Calculated properties

Compound & Symmetry & Case & Method & Remark & B$_{0}$ [GPa] & experimental value \\
\hline
WNbS$_{4}$ & Amm2 & - & HSE06+D3(BJ) & doubtful & 74 & - \\
Pd3Pt5B4 & Cm & - & DFT (PBEsol) & - & 231 & - \\
AlIn$_{3}$As$_{2}$Sb$_{2}$ & Fmm2 & - & DFT (PBEsol) & - & 51 & - \\
TiZrHfSe$_{6}$ & P3m1 & - & rVV10 & - & 36 & - \\
Na$_{2}$BeI$_{3}$Br & Cm & - & DFT (PBEsol) & - & 9 & - \\
FrAgCu2TeSe & C2/m & 2 + 2 superlattice & DFT (PBEsol) & - & 17 & - \\
In2SeS & P2/m & - & SevenNet-0+D3(BJ) (machine-learned potential) & - & 35 & - \\
AlB2-type titanium diboride & - & - & DFT (PBEsol) & - & 265 & bulk modulus = 256 GPa (hexagonal, from single-crystal elastic constants) \\
CdBe$_{2}$Mg$_{3}$Te$_{6}$ & Cm & - & PET-OMat-S (machine-learned potential) & - & 39 & - \\
NiPtCo$_{4}$ & P6/mmm & - & DFT (PBEsol) & - & 240 & - \\
Ca2PtO4 & Cmmm & - & MACE-MPA-0 (machine-learned potential) & - & 97 & - \\
Zr4Cu3In & P4/mmm & - & DFT (PBEsol) & - & 116 & - \\
Ba2TiS2Se2 & I4/mmm & - & PET-OMat-S (machine-learned potential) & - & 51 & - \\
LiIrNb & P-62m & - & PET-OMat-S (machine-learned potential) & - & 165 & - \\
CdZnMg$_{2}$Se$_{4}$ & Cm & - & HISS & - & 55 & - \\
AgBa$_{2}$ & I4/mmm & - & MACE-MPA-0 (machine-learned potential) & - & 15 & - \\
HgSb$_{2}$Se$_{2}$Cl$_{2}$ & C2/m & - & PET-OMAD-S+D3(BJ) (machine-learned potential) & - & 31 & - \\
Ni$_{4}$Y$_{3}$La & Cm & - & DFT (PBEsol) & - & 78 & - \\
Pd$_{4}$Mo & I4/m & - & DFT (PBEsol) & - & 234 & - \\
zinc-blende BeSe & F-43m & - & AFQMC & - & 82 & bulk modulus = 92.2 GPa (zinc blende (B3), powder, 300 K) \\
CuRuLaCa & Amm2 & - & DFT (PBEsol) & - & 58 & - \\
ordered ZnTe$_{0.875}$S$_{0.125}$ & P3m1 & - & PET-OMat-S (machine-learned potential) & - & 45 & - \\
HfMnGa & I4mm & - & HSE06 hybrid DFT & - & 148 & - \\
Ba$_{4}$SbTe$_{2}$I & I4/mmm & - & DFT (PBEsol) & - & 29 & - \\
PtV$_{5}$ & C2/m & - & PET-MAD-S 1.6 (machine-learned potential) & - & 182 & - \\
Ag$_{2}$Ni$_{3}$Mg & P-3m1 & - & DFT (PBEsol) & - & 141 & - \\
AgBa$_{2}$P & R3m & - & PET-MAD-S 1.6+D3(BJ) (machine-learned potential) & - & 28 & - \\
ordered Hf$_{0.5}$Zr$_{0.5}$O$_{2}$ & Cmmm & - & r2SCAN meta-GGA & - & 224 & - \\
Cs2RbIrO6 & Fm-3m & - & DFT (PBEsol) & - & 38 & - \\
CdCaF$_{4}$ & P4/mmm & - & r2SCAN meta-GGA & - & 102 & - \\
Al$_{2}$CuNi$_{3}$ & P3m1 & - & EAM (force field) & doubtful: it relaxed to a cell whose proportions differ from the given one's by over 8% & 85 & - \\
ZrTl$_{2}$Cl$_{4}$Br$_{2}$ & C2/m & - & DFT (PBEsol) & - & 11 & - \\